Simulation summary

Crystal, Symmetry, Case, Method, Remark, Result, expt.
NbCo6Al5, Cmmm, -, r²SCAN, -, incompressibility 179 GPa, -
CaScH5, C2/c, -, r²SCAN, -, computed VBM–CBM gap 1.46 eV, -
epsilon-AuSn2, -, -, r²SCAN, -, formation energy -0.09 eV atom⁻¹, formation enthalpy = -10.14 kcal/mol (298.15 K)
rutile GeO2, P42/mnm, -, r²SCAN+rVV10, -, incompressibility 259 GPa, "bulk modulus = 259 GPa (single crystal, ultrasonics)"
Sn7GeO16, Immm, -, r²SCAN, -, incompressibility 210 GPa, -
Ac4GeTe3, Cmmm, -, DFT-LDA, -, formation energy -1.40 eV atom⁻¹, -
Ca11Al14O32, C2, Al-site Pd, "the study of a defect (r²SCAN, against HSE06's band edges)", -, E_f(defect) at EF = (EV + EC)/2 for the most favorable chemical potentials 2.81 eV, -
YPtCu, Imm2, -, r²SCAN+rVV10, -, formation energy -0.81 eV atom⁻¹, -
Fe7Ir, Im-3m, -, r²SCAN, -, formation energy E_f of the most favorable swap defect between two different elements 0.12 eV, -
Ni4PdPt3(0 0 1), P4mm, -, RPBE, -, H adsorption energy (RPBE) -0.33 eV, -
Ga24OsB7N32, P1, -, r²SCAN, the magnetic order is undecided, largest site-resolved magnetic moment 0.43 μB; magnetic polarization J 0.02 T; energy by which FM order is favored over the best competing order 0.0 meV per magnetic atom, -
Gd2GeO5, P21/c, (10-1) surface, r²SCAN, -, surface energy per unit area 0.78 J/m^2, -
Ca2Zn5Si(0 0 1), Amm2, slab: large, RPBE, -, C adsorption energy (RPBE) 2.55 eV; CO adsorption energy (RPBE) -0.65 eV; RPBE adsorption energy difference ΔE_C − ΔE_CO 3.19 eV, -
SnV4O12, C2, -, HSE, -, computed min. direct gap 4.34 eV, -
La3InTe6, Cmc21, -, HSE, -, computed min. direct gap 1.74 eV; computed fundamental gap including spin–orbit effects 1.40 eV, -
Ta2NbPd3, Pmma, -, r²SCAN, -, volume per atom 16.1 Å³/atom, -
BaCdTl3(1 1 2), I4mm, -, r²SCAN, -, r2SCAN-calculated energy of nondissociative adsorption of H2 -0.08 eV, -
Co2PdNb4Se12, C2/m, -, r²SCAN+rVV10, -, G-modulus 19 GPa; Young's modulus E 50 GPa, -
Pb8Zr5Ti3O24, Pm, (010) surface, r²SCAN, -, surface energy per unit area 0.81 J/m^2, -
Nb3Ni2Si, Fd-3m, -, GGA-PBEsol, -, crystal density 8.27 g/cm³; formation energy with respect to competing phases 50 meV per atom; DOS at EF 0.81 per eV per atom, -
Ag2CuPS4(1 1 2), I-4, -, r²SCAN, -, surface energy per unit area 0.37 J/m^2, -
Al32Si16Te15Se, P-4, -, HSEsol, -, volume per atom 25.7 Å³/atom, -
Mg16Sn15GeP32, I-4, -, r²SCANh, -, computed VBM–CBM gap 2.29 eV, -
Mg8Cd16Zn7CoSe32, I-4, -, r²SCAN+rVV10, -, formation energy -0.91 eV atom⁻¹, -